First-principles data

With r²SCAN, we obtain for ScTi4N5 (Immm) a volume of 9.8 Å³ per atom.
With HSE, we obtain for tetragonal Si35C37 (No. 111) a volume of 10.1 Å³ per atom.
Calculations on triclinic La2CdAs2P2 (No. 2) with r²SCAN yield a volume of 25.4 Å³ per atom.
With r²SCAN+rVV10, we obtain for orthorhombic Bi2CuO4 (No. 55) a volume of 16.1 Å³ per atom. When Bi2CuO4 (P4/ncc) is measured, the volume is 15.04 Å³/atom (diffraction).
With r²SCAN+rVV10, we obtain for tetragonal RbGe4Nb16Te16 (No. 83) a volume of 28.7 Å³ per atom.
With r²SCAN, we obtain for tetragonal Hf2ZrAl (No. 139) a volume of 20.7 Å³ per atom.
With rev-vdW-DF2, we obtain for monoclinic Ga4O5F2 (No. 12) a volume of 10.9 Å³ per atom.
With r²SCAN, we obtain for LuNi4Si (Cmmm) a volume of 12.9 Å³ per atom.